Li2V4O11 (C2/m) by r2SCAN+U+rVV10 -> volume 15 Å³ per atom
pyrochlore yttrium digermanate by HSE06 hybrid DFT -> volume 11 Å³ per atom [experiment: Y2Ge2O7 (P41212): volume 13.02 Å³/atom (diffraction)]
SrB3C3 clathrate(3 2 1) by r2SCAN meta-GGA -> surface energy 0.8 J/m²
niobia (P4_2/m) by HSE06 hybrid DFT -> calculated band gap 3.5 eV [experiment: Nb2O5 (phase not stated): band gap 3.4 eV (n-type)]
caesium metaborate (P4_12_12) by HSE06 hybrid DFT -> calculated band gap 5.2 eV
Co6AlGe (P4/mmm) by r2SCAN meta-GGA -> density 8.32 g/cm³, energy above competing phases 27 meV/atom, cohesive energy 4.61 eV/atom, states at Fermi level 0.39 per eV per atom
ZrGa2Se4 (P3m1) by the study of doping limits (r2SCAN+rVV10, against HSE06's band edges) -> n-type doping limit below the conduction-band bottom -1.52 eV
NbSiP (P4/nmm) by r2SCAN meta-GGA -> mean surface energy of the equilibrium shape 1.63 J/m², share of the equilibrium shape on its main form of face 38 %, flatness of the equilibrium shape 1.44, elongation of the equilibrium shape 1, sphericity of the equilibrium shape 0.91, formation energy of a 5 nm particle -0.519 eV per atom
BiGaB2O6 (C2) by r2SCAN+rVV10 -> net moment 0.0 μB per atom
Ti3Si(0001) (P6_3/mmc) by r2SCAN meta-GGA -> surface energy 2.1 J/m²
ZnNd2O4 (P4_2/ncm) by r2SCAN meta-GGA -> energy of formation -3.0 eV per atom
LiGeB6 (Cmce) by DFT (PBEsol) -> shear modulus 132 GPa, Young's modulus 310 GPa
Rb2Na12Sr3Te10 (R-3m) by vdW-DF-cx -> net moment 0.0 μB per atom
Al2BiPbO5F (P4_2/m) by r2SCAN meta-GGA -> energy of formation -2.5 eV per atom
FeSi-type manganese silicide by r2SCAN meta-GGA -> volume 12 Å³ per atom [experiment: volume 11.82 Å³/atom (diffraction)]
Be5CuO6 (P4_2/mmc) by r2SCAN+U -> bulk modulus 215 GPa
Hf3YCaN5 (R3m) by r2SCAN meta-GGA -> energy of formation -1.9 eV per atom
AlNdBaO4 (P2_12_12_1) by r2SCAN meta-GGA -> energy of formation -3.4 eV per atom
Sn4TeS3 (R3) by HSE06 hybrid DFT -> calculated band gap 1.0 eV
CrNbSi (P-62m) by r2SCAN meta-GGA -> largest atomic moment 2.36 μB, magnetisation 0.58 T, size of the spin polarisation at Fermi level 28 %, lead of parallel spins over the best other order 44 meV per magnetic atom
stannite CdCu2SiTe4(0 0 1), against: TiO2 by HSE06, with the vacuum from r2SCAN+rVV10 -> ionisation energy by HSE06 4.93 eV, electron affinity by HSE06 3.64 eV
aluminum trifluoride (Pnma) by r2SCAN meta-GGA -> bulk modulus 65 GPa [experiment: AlF3 (R-3c): bulk modulus 53.06 GPa (powder, 295 K, diamond-anvil X-ray diffraction)]
BePdSe2 (P42/mmc) by r2SCAN, with the LDA for the positron -> positron lifetime in the perfect crystal 201 ps
Sc2Ta3Ge4 (Pnma) by r2SCAN meta-GGA -> shear modulus 93 GPa, Young's modulus 233 GPa
Ti8Ta4PtAu11C8 (R-3m) by r2SCAN meta-GGA -> shear modulus 77 GPa, Young's modulus 203 GPa
AlRh4HfCa2 (I4/mmm) by r2SCAN meta-GGA -> volume 17 Å³ per atom
scandium orthoaluminate (R3c) by r2SCAN meta-GGA -> static permittivity 15
BiZnTi2 (P4/mmm) by r2SCAN meta-GGA -> energy of formation 0.0 eV per atom
lutetium tritelluride (P2_1/c) by r2SCAN+rVV10 -> density 6.92 g/cm³, energy above competing phases 109 meV/atom, cohesive energy 3.88 eV/atom, states at Fermi level 0.14 per eV per atom
Zn2Ti2N (P-3m1) by r2SCAN meta-GGA -> shear modulus 92 GPa, Young's modulus 226 GPa
Ga3InPd4 (R3) by r2SCAN meta-GGA -> energy of formation -0.6 eV per atom
Si9O17Te (P2_1) by r2SCAN meta-GGA -> density 2.60 g/cm³, energy above competing phases 28 meV/atom, cohesive energy 6.26 eV/atom